Computed values

r2SCAN meta-GGA predicts that Ni15Al4Sb (#123) has a shear modulus μ of 100 GPa, a Young modulus of 257 GPa, a negative ratio of transverse to axial strain of 0.28, a ρ of 8.17 g/cm^3, a bulk modulus of 199 GPa and an AU of 0.80. r2SCAN meta-GGA predicts that ZnSnP2O7 (#2) has a volume per atom of 12.5 Å³/atom. r2SCAN meta-GGA predicts that Zr5In (#189) has a distance between nearest zirconium atoms of 3.10 Å and a shortest Zr–In distance of 3.15 Å. r²SCAN+rVV10 gives C4H14MgN2O10P2 (#4) a volume per atom of 8.5 Å³/atom. Measurements on it find a volume of 8.85 Å³/atom (293 K, diffraction). r²SCAN shifted to the HSE06 gap gives SmHP4O12 (#2) a static index of refraction (electronic only) of 1.59, a clamped-ion dielectric permittivity ε(∞) of 2.52, an optical constant n at 589 nm of 1.60, a long-wavelength birefringence of 0.037, a birefringence at a wavelength of 589 nm of 0.038 and an Abbe coefficient of 79. r2SCAN meta-GGA predicts that FePdP6 (#12) has a principal EFG component Vzz at the Fe site of -2.68 ×10²¹ V/m² and a ηQ(Fe) of 0.53. r2SCAN meta-GGA predicts that Cr2CoB2 (P4/mbm) has a real permittivity ε′ at 633 nm of 5.3 and an absorptive part ε2 of the complex permittivity for 633 nm light of 24. r2SCAN meta-GGA predicts that CaPaNi2P2 (#164) has a volume per atom of 17.2 Å³/atom. r²SCAN+rVV10 predicts that C2H2ClN3 (#29) has a chlorine 3p occupation number per atom of 5.0 and an occupied Cl 3p band centre relative to the VBM of -2.70 eV. r2SCAN meta-GGA gives CuZn2Ga (#123) a mean atoms-in-molecules (AIM) basin volume for Cu of 13.7 Å^3, a mean atoms-in-molecules (AIM) basin volume for Zn of 13.7 Å^3 and a mean atoms-in-molecules (AIM) basin volume for Ga of 15.5 Å^3. r2SCAN meta-GGA predicts that LaRh2GaSb (P4/nmm) has a real permittivity ε′ at 633 nm of 2.1 and an absorptive part ε2 of the complex permittivity for 633 nm light of 16. r2SCAN meta-GGA gives Cu5GaP (#123) a volume per atom of 12.7 Å³/atom.